- orthorhombic CuGe₂Sb₃ (Imm2, #44): PBEsol (remark: without LO-TO splitting) highest zone-center phonon frequency 230 cm-1
- rhombohedral ordered In₀.₈Ga₀.₂As₀.₄P₀.₆ (R3m, #160): TASK hole mass (harmonic mean over directions) 0.194 m_e
- YAu2Ga3 (P6/mmm), on the lattice of YRh2Ga3: HSE06 theoretical band gap 0.00 eV
- monoclinic ordered AgAlS₀.₅Se₁.₅ (C2, #5): LDA mean electron effective mass 0.14 m_e
- tetragonal In₃Pd₂Au (P4/mmm, #123): r2SCAN phonon-limited resistivity at 300 K 17.7 μΩ cm
- As4S3O (P1), -3% biaxial strain in the (001) plane: rVV10 (remark: without LO-TO splitting) highest zone-center phonon frequency 496 cm-1
- Sc2TiGeN (P4/mmm): PBEsol lowest optical phonon at the zone centre (negative if imaginary) 111.3 cm⁻¹
- rhombohedral thallium niobate (R3m, #160): MACE-MPA-0 (machine-learned potential) (remark: without LO-TO splitting) highest zone-center phonon frequency 572 cm-1
- Cr3Si-type PtTi₃: PBEsol theoretical band gap 0.00 eV; vs lab value: band gap = 0 eV (a metal, no gap)
- zircon lutetium orthovanadate, 6 GPa: LDA volume 11.8 Å³/atom; vs lab value: LuVO4 (I41/amd) at ambient pressure: volume = 12.80 Å³/atom (298 K, diffraction)
- tetragonal AlCo₂Pt (I-4m2, #119): MACE-MPA-0 (machine-learned potential) shear modulus (Hill average) 70.75 GPa, Young's modulus (Hill average) 189.6 GPa, elastic constant C11 255.7 GPa, elastic constant C12 154.6 GPa, elastic constant C13 177.6 GPa, elastic constant C33 251.1 GPa
- tetragonal scandium monotelluride (P4/nmm, #129): r2SCAN volume 25.7 Å³/atom; vs lab value: ScTe (P63/mmc): volume = 24.71 Å³/atom (293 K, diffraction)
- monoclinic InBi₂S₄Cl (C2/m, #12): mBEEF (remark: doubtful: it includes the strain energy of another functional's geometry) formation energy -0.55 eV/atom
- tetragonal Fe₂TaZr (P4/mmm, #123): HSE06 (remark: doubtful) formation energy 0.06 eV/atom
- rhombohedral Zn₃BeS₄ (R3m, #160): r2SCAN (remark: without LO-TO splitting) highest zone-center phonon frequency 595 cm-1
- orthorhombic PdRhYLa (Amm2, #38): PBEsol lowest optical phonon at the zone centre (negative if imaginary) 75.38 cm⁻¹
- tetragonal Al₈Cu₂RhTi (P422, #89): r2SCAN+D3(BJ)-ATM formation energy -0.22 eV/atom
- TiSi3C4 (Pmm2), +1% biaxial strain in the (001) plane, other dimensions held: GFN1-xTB (tight binding) theoretical band gap 0.99 eV
- tetragonal ordered Ba₀.₅Sr₀.₅Mo₀.₅W₀.₅O₄ (I-4m2, #119): PET-MAD-S 1.6 (machine-learned potential) elastic constant C44 17.44 GPa, highest zone-centre vibration of the computed cell 929.0 cm⁻¹, energy of mixing from BaSrMo2O8 and BaSrW2O8 in the I-4m2 structure -0.088 meV/atom, Poisson's ratio (Hill average) 0.342, longitudinal speed of sound in a polycrystal 4.336 km/s, transverse speed of sound in a polycrystal 2.125 km/s
- trigonal NiPtSi (P3m1, #156), [1-100] axis strained by +3.6%, remaining dimensions unchanged: HSE06 density of states within about 0.2 eV of the Fermi level 0.306 states/eV per atom, energy relative to the unstrained cell 15.40 meV/atom, uniaxial stress, positive in tension 9.579 GPa
- rhombohedral ordered Sc₀.₅Ga₀.₅N (R-3m, #166), ε_[11-20] = +0.8%, uniaxial: MACE-MPA-0 (machine-learned potential) volume 10.6 Å³/atom
- orthorhombic titanium monoselenide (Pnma, #62): PBEsol+DMFT largest lasting moment of a d shell in the paramagnet 0.228 μB, largest instantaneous moment of a d shell 1.635 μB, mass enhancement of the quasiparticles 1.347
- orthorhombic ordered Ge₀.₂₅Si₀.₇₅O₂ (Pmmm, #47): HSE06 theoretical smallest direct gap 6.167 eV
- rhombohedral BiTaNa₂O₆ (R3, #146), (10-10) in-plane biaxial strain of +1.6%, no out-of-plane cell relaxation: PBEsol static dielectric constant 65.6